Computed values

At the rVV10 level, CSe2 (Pa-3) (at 1 GPa) shows a hole mass (harmonic mean over directions) of 0.898 m_e.
At the r²SCAN level, Rb2GeSe2O8 (R-3m, no. 166) shows a hole mass (harmonic mean over directions) of 2.279 m_e, a shear modulus (Hill average) of 24.04 GPa, a Young's modulus (Hill average) of 61.70 GPa, an elastic constant C11 of 81.99 GPa and an elastic constant C12 of 31.79 GPa.
According to GGA-PBEsol, the strontium zirconium selenide SrZrSe3 (Pnma, no. 62) (remark: doubtful: the gap is so narrow that the bands may be inverted) has a hole mass (harmonic mean over directions) of 0.502 m_e.
According to vdW-DF-cx, the sodium zinc arsenide Na4ZnAs2 (R-3m, no. 166) has a hole mass (harmonic mean over directions) of 0.714 m_e.
According to GGA-PBEsol, Ag3NbS3Se (R3m, no. 160) has a hole mass (harmonic mean over directions) of 0.676 m_e, a shear modulus (Hill average) of 14.24 GPa, a Young's modulus (Hill average) of 36.72 GPa, an elastic constant C11 of 48.36 GPa and an elastic constant C12 of 18.04 GPa.
At the BLYP+D3(BJ) level, SnSiO3 (R3m, no. 160) (remark: doubtful) shows a hole mass (harmonic mean over directions) of 0.435 m_e, a shear modulus (Hill average) of 124.4 GPa, a Young's modulus (Hill average) of 309.6 GPa, a highest zone-centre vibration of the computed cell of 769.8 cm⁻¹, a Poisson's ratio (Hill average) of 0.244 and a longitudinal speed of sound in a polycrystal of 7.642 km/s.
At the GLLB-SC level, the cadmium telluride CdTe (P4_2/mnm, no. 136) shows a hole mass (harmonic mean over directions) of 0.252 m_e. Measurements on CdTe (zincblende, F-43m) find a hole mass of 0.66 m_e (77 K).
According to r²SCAN, Rb2HfClBr5 (I4mm) (remark: doubtful) has a hole mass (harmonic mean over directions) of 1.157 m_e.
At the r2SCAN+rVV10 level, Ti4Te3SeH4I4 (R3m, no. 160) shows a hole mass (harmonic mean over directions) of 0.861 m_e.
At the r²SCAN level, the magnesium aluminum selenide MgAl2Se4 (Aem2, no. 39) shows a hole mass (harmonic mean over directions) of 1.219 m_e and an energy relative to the I-4 order of 19.90 meV/atom.
According to GGA-PBEsol, Cs2SrSnGeSe4 (Cm, no. 8) has a hole mass (harmonic mean over directions) of 0.484 m_e.
According to HSE06+D3(BJ), C10H8I2N2Pt (C2/c, no. 15) (remark: doubtful) has a hole mass (harmonic mean over directions) of 2.869 m_e.
At the rev-vdW-DF2 level, P4SeO7 (P-1, no. 2) (at 8 GPa) (remark: doubtful) shows a hole mass (harmonic mean over directions) of 1.497 m_e.
According to r2SCAN+rVV10, GaI2 (Cm) has a hole mass (harmonic mean over directions) of 1.023 m_e.
According to BLYP, InAlBP3 (Imm2, no. 44) has a hole mass (harmonic mean over directions) of 0.277 m_e.
At the r2SCAN+rVV10 level, rhombohedral MoS2 (+1.5% shear, axes [1-100] and [0001]) shows a hole mass (harmonic mean over directions) of 0.763 m_e. Measurements on unstrained MoS2 (2H, P63/mmc) find a hole mass of 0.8 m_e (in the basal plane, 20 K, ARPES).